## FeCr₂S₄ [Fd3̄m], uniaxial strain ε = +1% along [001]
DFT-LDA results
DOS near E_F (about ±0.4 eV): 0.616 states/eV per atom
spin polarization near the Fermi level: 72.42 %
largest local spin magnetic moment μ_spin: 2.608 μB
expt.: unstrained FeCr2S4 (Fd-3m): ordered moment = 3.69 μB (for Fe, 4 K, neutron powder diffraction)